Relaxed structures from a DFT study of Sr on Mo's site in MoS2 (R3m)

They can include metastable forms and reference structures, such as a clean host or a free molecule. Learned potentials proposed many of the starting structures, and made any amorphous part.

A periodic cell (Mo15S32Sr, charge -2), relaxed in r2SCAN+rVV10:
48
Lattice="6.3508 -3.6667 -6.1949 0 7.3333 -6.1949 6.3508 3.6667 6.1949" pbc="T T T"
Sr 6.355 3.661 -12.363
S 6.354 -1.539 -7.8
S 4.756 0.989 -7.77
S 7.952 0.989 -7.769
S 3.228 3.627 -7.768
S 9.479 3.626 -7.769
S 6.354 3.667 -7.787
S 1.834 6.276 -7.811
S 10.875 6.276 -7.813
Mo 4.769 -0.786 -6.195
Mo 7.939 -0.786 -6.194
Mo 3.191 1.841 -6.201
Mo 9.518 1.84 -6.201
Mo 6.355 1.877 -6.203
Mo 1.693 4.522 -6.2
Mo 11.016 4.522 -6.202
Mo 4.806 4.567 -6.207
Mo 7.905 4.567 -6.208
Mo 3.288 7.269 -6.197
Mo 9.422 7.269 -6.2
S 6.354 -1.516 -4.572
S 4.755 1 -4.625
S 7.954 1 -4.625
S 3.238 3.624 -4.633
S 9.471 3.625 -4.634
S 6.355 3.673 -4.631
S 1.86 6.264 -4.568
S 10.849 6.264 -4.569
S 4.841 6.395 -4.635
S 7.87 6.395 -4.635
S 4.831 -0.932 -1.574
S 7.877 -0.933 -1.575
S 6.353 1.845 -1.553
S 4.771 4.58 -1.553
S 7.936 4.581 -1.553
S 3.151 1.821 -1.525
S 9.556 1.821 -1.527
S 6.354 7.358 -1.531
Mo 6.356 -0.004 -0.008
Mo 4.758 2.745 0.002
Mo 7.951 2.745 0
Mo 6.355 5.506 0
S 3.148 1.815 1.521
S 9.559 1.816 1.519
S 6.354 7.365 1.516
S 6.355 1.84 1.553
S 4.771 4.582 1.555
S 7.939 4.581 1.555

A periodic cell (Mo15S32Sr, charge -2, atomic moments summing to 1.7 μB), relaxed in r2SCAN+rVV10:
48
Lattice="6.3508 -3.6667 -6.1949 0 7.3333 -6.1949 6.3508 3.6667 6.1949" pbc="T T T"
Sr 6.355 3.629 -12.331
S 6.354 -1.584 -7.811
S 4.76 0.968 -7.768
S 7.947 0.969 -7.768
S 3.242 3.628 -7.778
S 9.465 3.629 -7.778
S 6.353 3.663 -7.786
S 1.834 6.282 -7.827
S 10.875 6.283 -7.827
Mo 4.763 -0.809 -6.196
Mo 7.946 -0.809 -6.196
Mo 3.193 1.84 -6.205
Mo 9.517 1.841 -6.205
Mo 6.355 1.867 -6.205
Mo 1.736 4.529 -6.199
Mo 10.973 4.529 -6.199
Mo 4.806 4.566 -6.206
Mo 7.904 4.566 -6.206
Mo 3.3 7.294 -6.197
Mo 6.355 7.319 -6.205
Mo 9.41 7.294 -6.198
S 6.354 -1.538 -4.553
S 4.757 0.98 -4.632
S 7.952 0.981 -4.633
S 3.253 3.618 -4.625
S 9.457 3.619 -4.625
S 6.355 3.665 -4.631
S 4.838 6.396 -4.631
S 7.871 6.397 -4.631
S 1.884 6.256 -4.534
S 10.826 6.256 -4.535
S 4.824 -0.933 -1.577
S 7.884 -0.933 -1.577
S 6.353 1.843 -1.554
S 4.776 4.594 -1.556
S 7.932 4.594 -1.556
S 3.16 1.826 -1.534
S 9.546 1.826 -1.534
S 6.354 7.401 -1.52
Mo 4.761 2.755 -0.004
Mo 7.948 2.756 -0.005
Mo 6.355 5.526 -0.004
S 3.16 1.824 1.521
S 6.354 1.84 1.544
S 9.548 1.824 1.521
S 4.774 4.594 1.548
S 7.935 4.594 1.548
S 6.354 7.406 1.506

A periodic cell (Mo15S32Sr, atomic moments summing to 1.7 μB), relaxed in r2SCAN+rVV10:
48
Lattice="6.3508 -3.6667 -6.1949 0 7.3333 -6.1949 6.3508 3.6667 6.1949" pbc="T T T"
Sr 6.355 3.659 -12.262
S 6.354 -1.556 -7.784
S 4.754 0.988 -7.775
S 7.954 0.988 -7.776
S 3.228 3.626 -7.78
S 6.353 3.665 -7.795
S 1.825 6.286 -7.798
S 10.885 6.287 -7.8
Mo 4.773 -0.768 -6.192
Mo 7.937 -0.768 -6.192
Mo 6.355 1.876 -6.21
Mo 1.714 4.516 -6.199
Mo 10.995 4.516 -6.201
Mo 4.806 4.568 -6.215
Mo 7.904 4.568 -6.216
Mo 3.304 7.252 -6.2
Mo 9.406 7.251 -6.202
S 4.747 1.013 -4.629
S 7.962 1.013 -4.63
S 3.247 3.614 -4.634
S 9.462 3.614 -4.636
S 6.355 3.672 -4.639
S 4.855 6.392 -4.635
S 7.854 6.392 -4.635
S 6.355 -1.467 -4.544
S 1.912 6.236 -4.54
S 10.797 6.236 -4.541
S 4.833 -0.933 -1.588
S 7.874 -0.932 -1.588
S 6.353 1.85 -1.568
S 4.778 4.576 -1.564
S 7.929 4.577 -1.564
S 3.128 7.293 -1.587
S 3.138 1.818 -1.526
S 9.569 1.819 -1.527
S 6.354 7.373 -1.534
Mo 6.355 0.005 -0.019
Mo 4.761 2.746 -0.006
Mo 7.948 2.746 -0.006
Mo 3.179 5.504 -0.016
Mo 6.355 5.509 -0.008
Mo 9.531 5.503 -0.015
S 3.143 1.814 1.519
S 6.354 1.843 1.549
S 9.565 1.814 1.519
S 4.777 4.579 1.548
S 7.932 4.579 1.548
S 6.354 7.375 1.517

A periodic cell (Mo15S32Sr, charge -1, atomic moments summing to 0.9 μB), relaxed in r2SCAN+rVV10:
48
Lattice="6.3508 -3.6667 -6.1949 0 7.3333 -6.1949 6.3508 3.6667 6.1949" pbc="T T T"
S 6.354 -1.562 -7.791
S 4.756 0.981 -7.765
S 7.952 0.981 -7.766
S 3.244 3.621 -7.778
S 9.463 3.621 -7.779
S 6.353 3.662 -7.786
S 1.854 6.272 -7.817
S 10.853 6.272 -7.819
Mo 4.771 -0.797 -6.195
Mo 7.94 -0.798 -6.194
Mo 3.19 1.841 -6.2
Mo 9.521 1.841 -6.201
Mo 6.355 1.871 -6.201
Mo 1.738 4.525 -6.2
Mo 10.971 4.524 -6.201
Mo 4.807 4.566 -6.207
Mo 7.903 4.566 -6.207
Sr 0.003 7.286 -6.152
Mo 3.306 7.282 -6.2
Mo 9.402 7.28 -6.202
S 6.355 -1.533 -4.577
S 4.754 0.991 -4.627
S 7.956 0.991 -4.628
S 3.255 3.617 -4.622
S 9.454 3.617 -4.623
S 6.355 3.669 -4.629
S 1.893 6.255 -4.557
S 10.814 6.254 -4.558
S 4.846 6.396 -4.632
S 7.863 6.396 -4.632
S 4.835 -0.933 -1.578
S 7.871 -0.934 -1.58
S 6.354 1.849 -1.552
S 4.777 4.592 -1.553
S 7.931 4.593 -1.553
S 3.158 1.823 -1.533
S 9.55 1.823 -1.533
S 6.354 7.398 -1.523
Mo 6.355 -0.007 -0.011
Mo 4.758 2.754 -0.002
Mo 7.952 2.754 -0.002
Mo 6.355 5.525 -0.001
S 3.158 1.818 1.523
S 6.355 1.844 1.545
S 9.551 1.817 1.521
S 6.354 7.405 1.51
S 4.776 4.593 1.552
S 7.933 4.592 1.552

A periodic cell (Mo15S32Sr, charge -1, atomic moments summing to 2.5 μB), relaxed in r2SCAN+rVV10:
48
Lattice="6.3508 -3.6667 -6.1949 0 7.3333 -6.1949 6.3508 3.6667 6.1949" pbc="T T T"
Sr 6.355 3.665 -12.317
S 6.354 -1.559 -7.825
S 4.757 0.983 -7.772
S 7.95 0.983 -7.772
S 3.229 3.631 -7.775
S 9.478 3.632 -7.776
S 6.353 3.666 -7.786
S 1.825 6.286 -7.828
S 10.883 6.287 -7.828
Mo 4.769 -0.78 -6.197
Mo 7.94 -0.78 -6.198
Mo 3.182 1.838 -6.206
Mo 6.355 1.873 -6.205
Mo 1.711 4.521 -6.199
Mo 10.998 4.521 -6.199
Mo 4.804 4.567 -6.206
Mo 7.906 4.568 -6.206
Mo 3.295 7.262 -6.199
Mo 9.415 7.262 -6.199
S 4.753 0.996 -4.63
S 7.957 0.996 -4.63
S 3.239 3.62 -4.629
S 9.469 3.62 -4.63
S 6.355 3.668 -4.631
S 4.841 6.394 -4.629
S 7.868 6.394 -4.629
S 6.354 -1.5 -4.534
S 1.88 6.253 -4.53
S 10.829 6.253 -4.531
S 4.828 -0.936 -1.579
S 7.881 -0.936 -1.579
S 6.353 1.844 -1.562
S 4.776 4.58 -1.56
S 7.931 4.58 -1.56
S 3.144 1.82 -1.528
S 9.563 1.82 -1.528
S 6.354 7.376 -1.53
Mo 6.355 -0.002 -0.011
Mo 4.763 2.748 -0.005
Mo 7.946 2.748 -0.005
Mo 3.176 5.505 -0.012
Mo 6.355 5.511 -0.005
S 3.142 1.817 1.515
S 9.566 1.817 1.515
S 4.775 4.58 1.55
S 6.354 7.379 1.514
S 6.354 1.841 1.552
S 7.933 4.58 1.55

A periodic cell (Mo15S32Sr, charge -4), relaxed in r2SCAN+rVV10:
48
Lattice="6.3508 -3.6667 -6.1949 0 7.3333 -6.1949 6.3508 3.6667 6.1949" pbc="T T T"
Sr 6.352 3.666 -12.335
S 6.351 -1.593 -7.851
S 6.351 3.665 -7.801
S 1.796 6.3 -7.842
S 10.908 6.301 -7.841
Mo 4.753 -0.809 -6.21
Mo 7.95 -0.809 -6.21
Mo 3.199 1.843 -6.224
Mo 9.505 1.844 -6.224
Mo 6.352 1.866 -6.223
Mo 1.678 4.516 -6.211
Mo 11.025 4.517 -6.21
Mo 4.797 4.565 -6.222
Mo 7.907 4.565 -6.22
Mo 3.279 7.287 -6.207
Mo 6.352 7.311 -6.219
Mo 9.425 7.287 -6.206
S 4.759 0.979 -4.649
S 7.943 0.98 -4.649
S 3.228 3.628 -4.649
S 9.474 3.628 -4.648
S 6.351 3.664 -4.65
S 4.825 6.391 -4.648
S 7.877 6.391 -4.646
S 6.351 -1.527 -4.531
S 1.849 6.266 -4.533
S 10.854 6.266 -4.533
S 4.809 -0.936 -1.587
S 7.895 -0.936 -1.586
S 6.35 1.833 -1.571
S 1.587 4.629 -1.592
S 4.764 4.582 -1.573
S 7.936 4.582 -1.573
S 11.114 4.628 -1.593
S 3.134 7.311 -1.59
S 9.567 7.309 -1.591
S 3.152 1.818 -1.541
S 9.549 1.817 -1.541
S 6.35 7.363 -1.544
Mo 4.757 2.743 -0.019
Mo 7.946 2.743 -0.02
Mo 6.352 5.508 -0.02
S 3.151 1.818 1.502
S 6.351 1.833 1.533
S 9.551 1.819 1.501
S 4.762 4.583 1.53
S 7.941 4.583 1.529
S 6.352 7.362 1.499

A periodic cell (Mo15S32Sr, charge -3, atomic moments summing to 0.8 μB), relaxed in r2SCAN+rVV10:
48
Lattice="6.3508 -3.6667 -6.1949 0 7.3333 -6.1949 6.3508 3.6667 6.1949" pbc="T T T"
S 6.353 -1.55 -7.838
S 4.76 0.982 -7.776
S 7.946 0.983 -7.775
S 3.226 3.635 -7.774
S 9.479 3.635 -7.772
S 6.353 3.668 -7.786
S 1.827 6.282 -7.838
S 10.879 6.283 -7.839
S 4.824 6.399 -7.771
S 7.883 6.399 -7.77
Mo 4.762 -0.795 -6.206
Mo 7.944 -0.795 -6.205
Mo 3.195 1.844 -6.207
Mo 9.512 1.844 -6.206
Mo 6.354 1.873 -6.207
Mo 1.686 4.52 -6.207
Mo 11.021 4.521 -6.206
Mo 4.802 4.568 -6.208
Mo 7.906 4.568 -6.208
Sr 0.003 7.331 -6.19
Mo 3.282 7.279 -6.204
Mo 6.354 7.322 -6.206
Mo 9.425 7.28 -6.205
S 6.353 -1.534 -4.564
S 4.758 0.987 -4.633
S 7.948 0.988 -4.633
S 3.231 3.63 -4.637
S 9.476 3.63 -4.636
S 6.353 3.67 -4.633
S 1.843 6.274 -4.562
S 10.864 6.274 -4.561
S 4.83 6.396 -4.638
S 7.878 6.397 -4.637
S 6.352 1.841 -1.558
S 4.767 4.584 -1.558
S 7.937 4.584 -1.56
S 3.154 1.822 -1.534
S 9.55 1.822 -1.535
S 6.352 7.36 -1.537
Mo 4.758 2.747 -0.007
Mo 7.948 2.747 -0.008
Mo 6.354 5.509 -0.007
S 3.148 1.817 1.51
S 6.354 1.84 1.546
S 9.558 1.818 1.508
S 4.768 4.584 1.547
S 7.94 4.584 1.546
S 6.353 7.367 1.507

A periodic cell (Mo31S64Sr, charge -2), relaxed in r2SCAN+rVV10:
96
Lattice="-12.7017 0 0 -6.3508 -11 0 -6.3508 -3.6667 12.3898" pbc="T T T"
Sr -19.055 -10.994 0.032
S -15.901 -9.175 1.52
S -12.703 -9.155 1.545
S -9.505 -9.174 1.52
S -14.285 -6.414 1.546
S -11.119 -6.413 1.546
S -12.702 -3.636 1.52
S -6.352 -8.84 1.625
S -7.954 -6.33 1.56
S -4.746 -6.33 1.559
S -9.468 -3.709 1.558
S -6.351 -3.658 1.57
S -3.232 -3.71 1.556
S -10.839 -1.069 1.624
S -1.861 -1.067 1.628
S -7.863 -0.933 1.557
S -4.837 -0.933 1.555
S -19.053 -10.99 4.618
S -15.876 -10.993 4.621
S -12.701 -10.993 4.619
S -9.527 -10.993 4.621
S -17.466 -8.238 4.621
S -14.294 -8.243 4.61
S -11.11 -8.243 4.61
S -7.938 -8.239 4.622
S -15.88 -5.489 4.618
S -12.702 -5.485 4.61
S -9.524 -5.489 4.619
S -6.351 -5.49 4.627
S -14.292 -2.74 4.622
S -11.111 -2.74 4.622
S -7.938 -2.74 4.628
S -4.763 -2.74 4.627
Mo -19.054 -12.823 6.175
Mo -15.876 -12.824 6.179
Mo -12.702 -12.822 6.181
Mo -9.528 -12.824 6.179
Mo -17.465 -10.073 6.174
Mo -14.291 -10.073 6.17
Mo -11.113 -10.073 6.171
Mo -7.94 -10.074 6.175
Mo -15.878 -7.323 6.17
Mo -12.702 -7.324 6.159
Mo -9.527 -7.324 6.171
Mo -6.352 -7.322 6.178
Mo -14.29 -4.573 6.171
Mo -11.115 -4.573 6.171
Mo -7.941 -4.575 6.181
Mo -4.762 -4.574 6.181
S -19.053 -10.99 7.731
S -15.875 -10.987 7.733
S -12.702 -10.98 7.728
S -9.529 -10.987 7.734
S -17.461 -8.24 7.732
S -14.286 -8.238 7.718
S -11.118 -8.238 7.719
S -7.942 -8.24 7.733
S -15.869 -5.495 7.727
S -12.702 -5.496 7.719
S -9.535 -5.495 7.728
S -6.351 -5.49 7.74
S -14.289 -2.744 7.734
S -11.116 -2.744 7.734
S -7.938 -2.741 7.74
S -4.764 -2.741 7.741
S -19.053 -12.817 10.827
S -12.702 -12.537 10.781
S -20.634 -10.081 10.829
S -17.471 -10.081 10.829
S -14.301 -10.005 10.813
S -11.1 -10.004 10.815
S -15.822 -7.371 10.813
S -9.578 -7.371 10.816
S -12.701 -7.326 10.8
S -17.217 -4.72 10.778
S -8.184 -4.718 10.775
S -14.221 -4.6 10.813
S -11.179 -4.599 10.815
S -22.254 -12.84 10.859
S -15.854 -12.84 10.859
S -19.053 -7.302 10.858
Mo -20.648 -11.914 12.383
Mo -17.46 -11.913 12.383
Mo -14.296 -11.78 12.386
Mo -11.111 -11.778 12.386
Mo -19.054 -9.154 12.383
Mo -15.869 -9.153 12.379
Mo -9.533 -9.154 12.379
Mo -12.701 -9.114 12.38
Mo -17.36 -6.478 12.384
Mo -8.044 -6.476 12.385
Mo -14.251 -6.43 12.379
Mo -11.153 -6.431 12.379
Mo -15.764 -3.722 12.383
Mo -12.702 -3.666 12.378
Mo -9.638 -3.718 12.385

A periodic cell (Mo31S64Sr, atomic moments summing to 1.7 μB), relaxed in r2SCAN+rVV10:
96
Lattice="-12.7017 0 0 -6.3508 -11 0 -6.3508 -3.6667 12.3898" pbc="T T T"
Sr -19.053 -10.99 0.144
S -15.908 -9.175 1.517
S -9.496 -9.175 1.518
S -12.703 -9.146 1.543
S -14.281 -6.412 1.543
S -11.123 -6.412 1.543
S -12.702 -3.621 1.517
S -7.958 -6.316 1.557
S -4.743 -6.316 1.557
S -9.459 -3.718 1.556
S -6.351 -3.656 1.561
S -3.243 -3.718 1.555
S -7.85 -0.935 1.555
S -4.851 -0.935 1.555
S -6.351 -8.783 1.661
S -10.79 -1.094 1.66
S -1.914 -1.094 1.661
S -19.053 -10.989 4.626
S -15.874 -10.99 4.632
S -12.702 -10.99 4.629
S -9.531 -10.99 4.632
S -17.464 -8.235 4.632
S -14.293 -8.241 4.624
S -11.112 -8.24 4.624
S -7.941 -8.235 4.632
S -15.879 -5.488 4.63
S -12.702 -5.486 4.624
S -9.526 -5.488 4.63
S -6.352 -5.49 4.635
S -14.293 -2.742 4.633
S -11.112 -2.742 4.632
S -7.94 -2.739 4.635
S -4.763 -2.739 4.635
Mo -19.053 -12.825 6.183
Mo -15.878 -12.822 6.187
Mo -12.703 -12.822 6.188
Mo -9.527 -12.822 6.187
Mo -17.464 -10.072 6.182
Mo -14.289 -10.071 6.183
Mo -11.117 -10.071 6.183
Mo -7.941 -10.071 6.182
Mo -15.876 -7.322 6.183
Mo -12.703 -7.322 6.175
Mo -9.529 -7.322 6.183
Mo -6.352 -7.323 6.187
Mo -14.289 -4.575 6.183
Mo -11.115 -4.574 6.183
Mo -7.94 -4.573 6.188
Mo -4.763 -4.573 6.188
S -19.053 -10.989 7.733
S -15.877 -10.987 7.74
S -12.703 -10.984 7.737
S -9.529 -10.987 7.74
S -17.463 -8.239 7.74
S -14.287 -8.238 7.731
S -11.118 -8.237 7.732
S -7.942 -8.239 7.74
S -15.874 -5.492 7.737
S -12.702 -5.493 7.732
S -9.531 -5.491 7.737
S -6.352 -5.489 7.744
S -14.29 -2.741 7.74
S -11.115 -2.741 7.741
S -7.939 -2.739 7.744
S -4.765 -2.739 7.744
S -19.053 -12.806 10.817
S -12.702 -12.559 10.794
S -20.626 -10.082 10.817
S -17.479 -10.082 10.817
S -14.302 -10.004 10.802
S -11.102 -10.003 10.802
S -15.823 -7.37 10.801
S -9.58 -7.37 10.801
S -12.702 -7.324 10.791
S -17.236 -4.705 10.792
S -8.168 -4.706 10.792
S -14.222 -4.598 10.801
S -11.181 -4.597 10.801
S -22.264 -12.843 10.858
S -15.843 -12.842 10.859
S -19.052 -7.285 10.858
Mo -19.053 -14.652 12.368
Mo -20.646 -11.91 12.377
Mo -17.46 -11.909 12.378
Mo -14.285 -11.762 12.386
Mo -11.119 -11.762 12.386
Mo -19.053 -9.152 12.377
Mo -15.88 -9.159 12.369
Mo -9.523 -9.16 12.369
Mo -12.702 -9.113 12.371
Mo -17.337 -6.476 12.384
Mo -8.066 -6.476 12.384
Mo -14.251 -6.429 12.37
Mo -11.152 -6.429 12.37
Mo -15.754 -3.734 12.384
Mo -9.65 -3.732 12.385

A periodic cell (Mo31S64Sr, charge -1, atomic moments summing to 0.9 μB), relaxed in r2SCAN+rVV10:
96
Lattice="-12.7017 0 0 -6.3508 -11 0 -6.3508 -3.6667 12.3898" pbc="T T T"
Sr -19.076 -11.012 0.06
S -15.884 -9.162 1.528
S -9.493 -9.177 1.517
S -12.694 -9.146 1.546
S -14.277 -6.403 1.546
S -11.118 -6.407 1.548
S -12.703 -3.611 1.514
S -6.348 -8.839 1.637
S -7.952 -6.327 1.562
S -4.746 -6.337 1.557
S -9.461 -3.709 1.563
S -6.353 -3.658 1.569
S -3.246 -3.717 1.565
S -10.828 -1.066 1.64
S -7.867 -0.926 1.556
S -4.849 -0.935 1.564
S -1.901 -1.087 1.652
S -19.053 -10.994 4.622
S -15.875 -10.994 4.627
S -12.702 -10.995 4.625
S -9.529 -10.994 4.628
S -17.465 -8.241 4.627
S -14.292 -8.245 4.618
S -11.111 -8.245 4.618
S -7.938 -8.241 4.627
S -15.879 -5.492 4.626
S -12.702 -5.489 4.618
S -9.525 -5.492 4.625
S -6.351 -5.494 4.631
S -14.292 -2.745 4.629
S -11.112 -2.745 4.627
S -7.939 -2.743 4.631
S -4.763 -2.743 4.633
Mo -15.877 -12.826 6.183
Mo -12.702 -12.826 6.186
Mo -9.526 -12.826 6.185
Mo -17.463 -10.076 6.179
Mo -14.288 -10.075 6.178
Mo -11.116 -10.075 6.179
Mo -7.94 -10.076 6.179
Mo -15.876 -7.327 6.178
Mo -12.702 -7.327 6.17
Mo -9.528 -7.326 6.177
Mo -6.351 -7.327 6.184
Mo -14.289 -4.579 6.179
Mo -11.115 -4.579 6.178
Mo -7.939 -4.577 6.185
Mo -4.763 -4.577 6.186
Mo -12.701 -1.829 6.179
S -19.052 -10.993 7.732
S -15.875 -10.991 7.737
S -12.702 -10.987 7.734
S -9.528 -10.991 7.737
S -17.462 -8.243 7.737
S -14.286 -8.242 7.728
S -11.118 -8.241 7.728
S -7.941 -8.242 7.737
S -15.872 -5.497 7.734
S -12.701 -5.498 7.729
S -9.533 -5.497 7.732
S -6.352 -5.493 7.742
S -14.288 -2.746 7.738
S -11.114 -2.746 7.737
S -7.939 -2.744 7.742
S -4.763 -2.743 7.743
S -19.045 -12.809 10.827
S -12.7 -12.554 10.782
S -20.625 -10.071 10.827
S -17.471 -10.075 10.825
S -14.299 -10.002 10.811
S -11.101 -10.014 10.816
S -15.816 -7.369 10.808
S -9.591 -7.376 10.806
S -12.704 -7.325 10.801
S -17.224 -4.709 10.777
S -8.206 -4.728 10.766
S -14.229 -4.591 10.816
S -11.189 -4.601 10.808
S -22.239 -12.83 10.854
S -15.843 -12.844 10.863
S -19.054 -7.277 10.864
Mo -19.052 -14.659 12.378
Mo -20.637 -11.904 12.383
Mo -17.454 -11.905 12.383
Mo -14.272 -11.772 12.386
Mo -11.1 -11.794 12.388
Mo -15.874 -9.154 12.378
Mo -9.529 -9.156 12.378
Mo -19.047 -9.145 12.382
Mo -12.702 -9.116 12.38
Mo -17.333 -6.46 12.384
Mo -8.074 -6.483 12.385
Mo -14.253 -6.428 12.379
Mo -11.154 -6.43 12.379
Mo -15.77 -3.7 12.388
Mo -9.657 -3.729 12.386

A periodic cell (Mo31S64Sr, charge -4), relaxed in r2SCAN+rVV10:
96
Lattice="-12.7017 0 0 -6.3508 -11 0 -6.3508 -3.6667 12.3898" pbc="T T T"
Mo -14.294 -8.247 0
Mo -11.109 -8.247 0
Mo -7.95 -8.128 0.006
Mo -4.752 -8.128 0.005
Mo -12.702 -5.488 0
Mo -11.021 -2.811 0.006
Mo -1.68 -2.81 0.006
Mo -9.421 -0.041 0.006
Mo -3.279 -0.041 0.006
Sr -19.052 -10.993 0.056
S -15.897 -9.172 1.525
S -12.702 -9.161 1.55
S -9.507 -9.172 1.526
S -14.29 -6.41 1.55
S -11.113 -6.41 1.549
S -12.702 -3.638 1.526
S -7.947 -6.345 1.567
S -4.755 -6.345 1.567
S -9.474 -3.699 1.567
S -6.351 -3.66 1.569
S -3.227 -3.7 1.567
S -7.878 -0.936 1.567
S -4.823 -0.936 1.567
S -6.351 -8.859 1.681
S -10.855 -1.06 1.68
S -1.847 -1.06 1.682
S -19.053 -10.993 4.604
S -15.875 -10.993 4.619
S -12.702 -10.995 4.617
S -9.529 -10.993 4.62
S -17.465 -8.241 4.619
S -14.292 -8.244 4.611
S -11.112 -8.244 4.612
S -7.939 -8.241 4.619
S -15.879 -5.492 4.617
S -12.702 -5.491 4.611
S -9.525 -5.492 4.616
S -6.351 -5.493 4.623
S -14.291 -2.745 4.619
S -11.113 -2.745 4.619
S -7.938 -2.743 4.623
S -4.763 -2.743 4.623
Mo -19.052 -12.822 6.172
Mo -15.877 -12.826 6.176
Mo -12.701 -12.825 6.18
Mo -9.526 -12.826 6.176
Mo -17.468 -10.079 6.172
Mo -14.287 -10.074 6.173
Mo -11.118 -10.075 6.173
Mo -7.934 -10.078 6.172
Mo -15.875 -7.325 6.173
Mo -12.702 -7.327 6.167
Mo -9.529 -7.324 6.173
Mo -6.351 -7.326 6.176
Mo -14.29 -4.58 6.173
Mo -11.114 -4.58 6.173
Mo -7.94 -4.577 6.18
Mo -4.762 -4.577 6.181
S -19.053 -10.993 7.732
S -15.876 -10.991 7.731
S -12.702 -10.987 7.73
S -9.527 -10.991 7.732
S -17.463 -8.243 7.732
S -14.286 -8.241 7.728
S -11.117 -8.241 7.727
S -7.941 -8.243 7.732
S -15.872 -5.496 7.73
S -12.702 -5.497 7.728
S -9.532 -5.496 7.73
S -6.351 -5.492 7.74
S -14.288 -2.745 7.732
S -11.115 -2.745 7.731
S -7.938 -2.743 7.74
S -4.764 -2.743 7.74
S -19.053 -12.824 10.837
S -12.701 -12.572 10.751
S -20.638 -10.078 10.837
S -17.467 -10.078 10.837
S -14.295 -10.023 10.817
S -11.108 -10.023 10.817
S -15.833 -7.358 10.817
S -9.569 -7.358 10.817
S -12.701 -7.327 10.81
S -17.245 -4.704 10.752
S -8.159 -4.704 10.751
S -14.24 -4.599 10.817
S -11.163 -4.598 10.817
S -22.251 -12.841 10.871
S -15.854 -12.841 10.871
S -19.053 -7.3 10.871
Mo -15.859 -9.15 12.384
Mo -12.702 -9.124 12.385
Mo -9.545 -9.149 12.385
Mo -14.259 -6.428 12.385
Mo -11.144 -6.428 12.385
Mo -12.701 -3.682 12.385

A periodic cell (Mo31S64Sr, charge -3, atomic moments summing to 0.8 μB), relaxed in r2SCAN+rVV10:
96
Lattice="-12.7017 0 0 -6.3508 -11 0 -6.3508 -3.6667 12.3898" pbc="T T T"
Sr -19.054 -10.994 0.027
Mo -7.948 -8.122 -0.001
Mo -4.756 -8.12 0
Mo -11.015 -2.812 -0.001
Mo -1.686 -2.812 0
Mo -3.284 -0.047 -0.001
S -15.9 -9.175 1.522
S -12.703 -9.158 1.549
S -9.505 -9.174 1.522
S -14.288 -6.413 1.549
S -11.116 -6.413 1.549
S -12.702 -3.638 1.523
S -6.351 -8.859 1.647
S -7.95 -6.341 1.565
S -4.75 -6.34 1.564
S -9.473 -3.703 1.564
S -6.351 -3.661 1.573
S -3.228 -3.705 1.563
S -10.855 -1.06 1.647
S -1.845 -1.059 1.649
S -7.873 -0.935 1.564
S -4.829 -0.934 1.562
S -19.053 -10.992 4.618
S -15.877 -10.994 4.622
S -12.701 -10.994 4.618
S -9.526 -10.994 4.621
S -17.465 -8.241 4.622
S -14.293 -8.245 4.611
S -11.11 -8.245 4.611
S -7.938 -8.241 4.622
S -15.879 -5.491 4.617
S -12.702 -5.489 4.611
S -9.524 -5.492 4.618
S -6.351 -5.492 4.627
S -14.29 -2.742 4.621
S -11.112 -2.742 4.622
S -7.939 -2.742 4.626
S -4.763 -2.742 4.626
Mo -19.053 -12.825 6.177
Mo -15.876 -12.826 6.179
Mo -12.702 -12.824 6.181
Mo -9.528 -12.826 6.179
Mo -17.465 -10.076 6.177
Mo -14.29 -10.075 6.172
Mo -11.114 -10.075 6.172
Mo -7.939 -10.076 6.177
Mo -15.877 -7.324 6.172
Mo -12.702 -7.326 6.162
Mo -9.527 -7.326 6.172
Mo -6.352 -7.324 6.179
Mo -14.29 -4.576 6.172
Mo -11.115 -4.575 6.172
Mo -7.942 -4.576 6.182
Mo -4.761 -4.576 6.181
S -19.053 -10.992 7.734
S -15.875 -10.99 7.735
S -12.702 -10.983 7.728
S -9.529 -10.99 7.735
S -17.461 -8.241 7.735
S -14.286 -8.24 7.722
S -11.118 -8.24 7.722
S -7.942 -8.241 7.735
S -15.869 -5.497 7.729
S -12.702 -5.497 7.722
S -9.535 -5.497 7.729
S -6.351 -5.491 7.742
S -14.289 -2.746 7.735
S -11.115 -2.746 7.735
S -7.937 -2.743 7.742
S -4.765 -2.743 7.742
S -19.053 -12.823 10.834
S -12.701 -12.551 10.76
S -20.637 -10.081 10.834
S -17.468 -10.08 10.834
S -14.297 -10.013 10.817
S -11.103 -10.012 10.818
S -15.826 -7.365 10.817
S -9.575 -7.366 10.819
S -12.701 -7.327 10.808
S -17.228 -4.714 10.759
S -8.173 -4.713 10.759
S -14.229 -4.601 10.817
S -11.173 -4.6 10.819
S -22.251 -12.841 10.864
S -15.855 -12.841 10.864
S -19.053 -7.304 10.864
Mo -20.646 -11.914 12.387
Mo -17.461 -11.914 12.387
Mo -19.053 -9.157 12.387
Mo -15.863 -9.151 12.384
Mo -9.539 -9.153 12.384
Mo -12.701 -9.12 12.385
Mo -14.255 -6.43 12.384
Mo -11.15 -6.431 12.385
Mo -15.768 -3.716 12.388
Mo -12.703 -3.675 12.384
